Computed values

formula & symmetry & case & method & result & expt. \\
\hline
RuIr & Pmma, no. 51 & - & DFT-HSE06 & mean density of states in a window of roughly ±0.2 eV centred on E_F 0.657 states/eV per atom; average Fermi velocity 6.462 10⁵ m/s & - \\
MgWS4 & P2/c, no. 13 & - & r2SCANh & volume 20.4 A^3/atom & - \\
ordered Hf0.5Zr1.5Pt & P4mm, no. 99 & - & PET-OMat-S (machine-learned potential) & ΔH_f -0.73 eV per atom & - \\
SiO2 & Ibam, no. 72 & -3.6% biaxial strain in (010), no Poisson relaxation & DFT-HSE06 & calculated E_g^dir 7.873 eV & unstrained SiO2 (P42/mnm): optical gap = 8.75 eV (single crystal, 290 K, optical absorption threshold) \\